First-principles data

When KAs$_{4}$O$_{6}$I (#191) is calculated with rev-vdW-DF2, the volume is 19 Å³/atom. In the lab, it shows a volume of 18.35 Å³/atom (diffraction).
When Ra$_{3}$Al$_{2}$Ge$_{2}$ (#71) is calculated with DFT-r2SCAN, the D$_{calc}$ is 6.05 g/cm3, the energy above the lowest-energy combination of other phases is -17 meV per atom, the energy of cohesion is 3.21 eV atom⁻¹ and the DOS(E$_{F}$) is 0.39 per eV per atom.
We ran r2SCAN+rVV10 on Sn$_{4}$SeBr$_{6}$ (#8) and found that its volume is 30 Å³/atom.
When Ti$_{2}$Se$_{2}$S (#71) (wavelength: 633, thickness: 200) is calculated with PBEsol, for the best-conducting or the mean polarisation, the ħω_p of the lowest plasmon (most conductive polarisation or polarisation average) is 20.13 eV.
We ran Boltzmann equation in PET-MAD, on a structure that the potential relaxed and DFT didn't on ZrOS (P213) (temperature: 300, grain: 20) and found that its directionally averaged lattice contribution to the thermal conductivity at 300 K (MLFF + BTE) is 8.27 W/(m·K), its largest eigenvalue of the κ$_{l}$ tensor at 300 K (MLIP + BTE) is 8.27 W/(m·K), its min. principal κ$_{L}$ (300 K, BTE, MLIP) is 8.27 W/(m·K), its ratio of κ$_{L}$ along the most conductive direction to that along the least conductive at 300 K (Boltzmann transport, ML interatomic potential) is 1.00, its Tr(κ$_{L}$)/3 of the isotope-pure crystal at 300 K from the phonon Boltzmann equation with an ML interatomic potential is 8.45 W/(m·K) and its mean ratio of phonon linewidth to phonon frequency at 300 K from the Boltzmann equation with MLIP force constants is 0.8 %.
We ran DFT-r2SCAN on AlH$_{3}$ (#221) (remark: without LO-TO splitting) and found that its maximum zone-center phonon frequency (no LO-TO splitting) is 1921 cm⁻¹.
We ran a relaxation time of 10 fs in r2SCAN with spin-orbit coupling on Tl2SnCl6 (Fm-3m) (temperature: 600, doping: 21) and found that its n-type PF_max (600 K, τ = 10 fs) is 7.3 μW/(cm K²) and its peak thermoelectric power factor (PF) for holes at 600 K with a constant relaxation time of 10 fs is 63.9 μW/(cm K²).
When TlCrS2 (R3m) is calculated with r2SCAN+rVV10, the largest site-resolved magnetic moment is 2.80 μB, the magnetisation μ$_{0M}$ is 0.43 T and the energetic preference for ferromagnetism over the lowest-lying alternative ordering is 1 meV per magnetic atom. Experimentally, TlCrS2 (phase not stated) has a saturation moment per atom of 0.497 μB (powder, 3 K).